Computed values

hexagonal close-packed iridium, ε_biax = +1.2% in the (11-20) plane
functional: DFT-HSE06
theoretical band gap: 0.0 eV
experiment: unstrained Ir (fcc, Fm-3m): band gap = 0 eV (a metal, no gap)

In3AlP2As2 [P3m1, no. 156], uniaxial strain ∥ [1-100]: -1.5%
functional: RS-DDH+SOC
theoretical band gap: 0.9 eV

Cd2PbS2Te [P3m1, no. 156]
functional: DFT-HSE06
theoretical band gap: 1.2 eV

Ba2LaNbO6 [C2/m]
functional: HISS
theoretical band gap: 5.3 eV

Be2CuAlTe4 [I-42m], at 4.5 GPa
functional: DFT-HSE06
theoretical band gap: 2.2 eV

lead platinum sulfide Pb2PtS6 [C2/m, no. 12]
functional: DFT-HSE06
remark: doubtful: the gap is so narrow that the bands may be crossed or inverted
theoretical band gap: 0.1 eV

TiNiAl2 intermetallic [Cmcm, no. 63]
functional: r2SCAN+rVV10
theoretical band gap: 0.0 eV

tantalum titanium carbide TaTi2C [P6_3/mmc, no. 194]
functional: DFT-HSE06
theoretical band gap: 0.0 eV

tungsten tetrachloride oxide [I4, no. 79], ε_biax = +0.5% in the (001) plane
functional: GLLB-SC
theoretical band gap: 3.2 eV

RbAuTeSe2 [C2/c]
functional: DD-r2SCANH
theoretical band gap: 2.0 eV

RuAl3 intermetallic [Pm-3n, no. 223]
functional: LAK
theoretical band gap: 0.0 eV

Cs2KRbAu4Se4 [Imm2, no. 44], uniaxial strain ∥ [100]: +2%
functional: DFT-HSE06
theoretical band gap: 2.6 eV

titanium tantalum niobium carbide TiTa2NbC2 [Pm, no. 6]
functional: DFT-HSE06
theoretical band gap: 0.0 eV

titanium nickel silicide Ti2Ni2Si [Immm, no. 71]
functional: DFT-HSE06
theoretical band gap: 0.0 eV

zirconium(III) nitride [P-62m, no. 189]
functional: OFR2
theoretical band gap: 0.0 eV
experiment: ZrN (phase not stated): band gap = 0 eV (metallic, no gap)

PbAs2S4 [R-3m]
functional: DFT-HSE06
theoretical band gap: 1.4 eV

wurtzite zinc telluride, +2.25% shear, axes [0001] and [1-100]
functional: BEEF-vdW
theoretical band gap: 1.0 eV
experiment: ZnTe (P63mc): band gap = 2.3 eV (nanostructure, micro-photoluminescence of single nanowires at room temperature)

kesterite-type CZGeS
functional: HISS
theoretical band gap: 2.7 eV
experiment: band gap = 2.07 eV (300 K, optical transmission)

barium strontium tin nitride BaSrSn2N4 [I-4, no. 82], uniaxial strain ∥ [110]: -1%
functional: DSH+SOC
theoretical band gap: 2.7 eV

Sr4SbPBr2 [I-4m2, no. 119], P = 4 GPa
functional: DFT-HSE06
theoretical band gap: 1.4 eV

PbSi4O9 [C2, no. 5]
functional: DFT-HSE06
theoretical band gap: 4.9 eV

RbMg4P2Sb [P4/mmm, no. 123]
functional: WC
theoretical band gap: 0.9 eV

MgLa2HfO6 [R3]
functional: DFT-HSE06
theoretical band gap: 6.3 eV

Co3Al2Ga intermetallic [P-3m1, no. 164]
functional: DFT-HSE06
theoretical band gap: 0.0 eV